Calculations on Pt$_5$CoP (space group P4/mmm) with r²SCAN yield a bulk elastic modulus of 236 GPa. With r²SCAN, we obtain for Pd$_3$SrO$_6$ (space group Cmmm) a bulk elastic modulus of 178 GPa. With r²SCAN, we obtain for Cu$_3$Pt$_8$Ta (space group C2/m) a bulk elastic modulus of 243 GPa. With r²SCAN+rVV10, we obtain for gallium oxide (Ga$_2$O$_3$) (space group P$\bar{3}$m1) a bulk elastic modulus of 92 GPa. Measurements on Ga2O3 (C2/m) find a bulk modulus of 182.6 GPa (single crystal, resonant ultrasound spectroscopy). With r²SCAN, we obtain for ZnNiPr$_2$ (space group P2$_1$/m) a bulk elastic modulus of 49 GPa. Calculations on HgTiO3 (space group R3c) with r²SCAN+rVV10 yield a bulk elastic modulus of 168 GPa. With r²SCAN+rVV10, we obtain for Cs2NaInCl6 (space group Fm-3m) a bulk elastic modulus of 26 GPa. With r²SCAN, we obtain for TiCoRu2Al2 (space group P3m1) a bulk elastic modulus of 210 GPa. Calculations on lead sesquioxide (Pb$_2$O$_3$) (space group P2$_1$/c) with r²SCAN yield a bulk elastic modulus of 78 GPa. Calculations on Al$_2$SrLi$_4$N$_4$ (space group P2$_1$/c) with r²SCAN yield a bulk elastic modulus of 103 GPa. With r²SCAN, we obtain for Cd$_3$Cs$_2$S$_4$ (space group Ibam) a bulk elastic modulus of 25 GPa. Calculations on SnZrO$_4$ (space group P2/c) with GGA-PBEsol yield a bulk elastic modulus of 169 GPa. Calculations on PtNb$_2$C (space group P6$_3$/mmc) with r²SCAN yield a bulk elastic modulus of 244 GPa. Calculations on Hf$_3$Sc$_6$Ag$_2$Sr$_6$Ba$_6$Li$_4$O$_{24}$Te$_6$ (space group Immm) with r²SCAN yield a bulk elastic modulus of 89 GPa. Calculations on GeSi$_{11}$C$_{12}$ (space group P31m) with r²SCAN yield a bulk elastic modulus of 225 GPa. With r²SCAN, we obtain for NiPd2Pt2 (space group P4/mmm) a bulk elastic modulus of 218 GPa. With r²SCAN, we obtain for AlVFe$_2$ (space group I4/mmm) a bulk elastic modulus of 238 GPa. With r²SCAN, we obtain for Ga$_3$Cu$_{12}$Ni (space group P6$_3$/mmc) a bulk elastic modulus of 157 GPa. Calculations on CuTa16Mo7O48 (space group P1) with r²SCAN+U yield a bulk elastic modulus of 123 GPa. Calculations on V$_5$TiY$_6$O$_{24}$ (space group I$\bar{4}$m2) with r²SCAN+U yield a bulk elastic modulus of 138 GPa. Calculations on TmV17B36 (thulium vanadium boride) (space group No. 191) with GGA-PBEsol yield a bulk elastic modulus of 290 GPa. With r²SCAN+rVV10, we obtain for In$_2$BiO$_3$F$_3$ (space group Pnma) a bulk elastic modulus of 100 GPa. Calculations on chalcopyrite BeSiP$_2$ with r²SCAN yield a bulk elastic modulus of 100 GPa. Calculations on Tm6AgTe2 (space group P-62m) with GGA-PBEsol yield a bulk elastic modulus of 68 GPa.